vdW-DF predicts that CdTaO3 (space group Pm-3m) (on the lattice of HgTaO3) has a lowest Γ-point phonon frequency excluding acoustic modes (imaginary reported as negative) of 58.51 1/cm.
PBE gives a 2D form of SnW2S5Se an electronic density of states near the Fermi level (within about 0.2 eV) of 0.230 states/eV per atom.
LDA predicts that HZO (space group #115) (-1% uniaxial strain along [001]) has an average volume per atom of 11 A^3/atom.
MACE-MPA-0 (machine-learned potential) predicts that TaHfPb2O6 (space group #123) has a G_VRH of 64.66 GPa, a VRH Young's modulus of 171.9 GPa, a C11 of 299.0 GPa, a C12 of 99.47 GPa, a C13 of 104.5 GPa and a C33 of 294.6 GPa.
PBE0@PBE predicts that LAO (space group #140) has a calculated Eg (direct) of 6.012 eV. Experimentally, LaAlO3 (perovskite, R-3c) has a band gap of 5.6 eV.
LDA predicts that diopside (CaMgSi2O6) (space group C2/c) (-1% biaxial strain in the (001) plane) has an a-axis length of 9.578 Å, a unit-cell parameter b of 8.682 Å, a lattice parameter c of 5.226 Å, a mass density of 3.432 g/cm³, an average nearest-neighbor distance ⟨dNN⟩ of 1.720 Å and a shortest Ca nearest-neighbour distance of 2.302 Å. In the lab, CaMgSi2O6 (C2/c) shows a = 9.752, b = 8.926, c = 5.248 Å (powder XRD, on the paper's own axes). In the lab, unstrained CaMgSi2O6 (diopside, C2/c) shows a density of 3.28 g/cm³ (specific gravity).
MACE-MPA-0 (machine-learned potential) gives chalcopyrite magnesium silicon nitride (space group #122) an average volume per atom of 11 A^3/atom.
HSE06@PBE gives BiZrBaNaO6 (space group #216) (-1.2% biaxial strain in the (001) plane) a calculated Eg (direct) of 3.073 eV.
LDA gives MoW2N3 (space group I4/mmm) (at 2 GPa) an electronic density of states near the Fermi level (within about 0.2 eV) of 0.308 states/eV per atom.
PBEsol gives calcium hafnate (space group #221) (on the lattice of CaTiO3) an average nearest-neighbor distance ⟨dNN⟩ of 2.081 Å and a mean distance d_avg of the 6 nearest atoms from the Hf site of 1.922 Å.
SevenNet-0 (machine-learned potential) gives Al2InScO6 (space group #164) (-1% uniaxial strain along [11-20]) an energy relative to the unstrained structure of 0.653 meV atom⁻¹ and a σ_uniaxial (tensile > 0) of -1.919 GPa.
SevenNet-0 (machine-learned potential) predicts that AlIn3Sb4 (space group #25) (-0.75% biaxial strain in the (100) plane) has an average volume per atom of 35 A^3/atom.
r2SCAN predicts that TaBiTe2Se2 (space group #156) has an electronic density of states near the Fermi level (within about 0.2 eV) of 0.681 states/eV per atom.
PET-OMat-S (machine-learned potential) gives Ni2In3 (space group P-3m1) (-2% biaxial strain in the (0001) plane) (remark: without LO-TO splitting) a highest Γ-point phonon frequency of 205 1/cm.
PBEsol predicts that Zn2PdTi (space group #123) has an a-axis length of 2.995 Å, a lattice parameter c of 6.418 Å, a mass density of 8.223 g/cm³, an average nearest-neighbor distance ⟨dNN⟩ of 2.626 Å, a shortest Pd nearest-neighbour distance of 2.593 Å and a maximum distance from Pd to its first-shell neighbors of 2.593 Å.
TPSS predicts that SnSi7 (space group #156) (remark: doubtful: it includes the strain energy of another functional's geometry) has a formation energy of 0.1 eV/atom.
r2SCAN gives AlSc2LaN4 (space group #10) a ΘD (elastic) of 612.0 K.
PBEsol gives Zr2HfCN2 (space group #107) an electronic density of states near the Fermi level (within about 0.2 eV) of 0.253 states/eV per atom.
PBE+SOC predicts that AgLiS (space group #129) has an electron effective mass of 0.17 mₑ.
PBE predicts that cesium manganese trichloride (space group #166) (-1.5% uniaxial strain along [1-100]) (remark: not the ground state) has a largest atomic spin magnetic moment of 4.822 Bohr magnetons.
PBE gives NbRuSr2O6 (space group #123) (-1% uniaxial strain along [110]) a magnetic moment per atom of 0.1 μB per atom.
PBEsol predicts that NiPtFeMn (space group #47) (-1.5% uniaxial strain along [001]) has a magnetic moment per atom of 0.0 μB per atom.
MACE-MPA-0 (machine-learned potential) gives Cs2RbTaS8 (space group I-42m) an average volume per atom of 31 A^3/atom.
PET-OMat-S (machine-learned potential) predicts that Ta3Ge (space group #221) has an average volume per atom of 17 A^3/atom.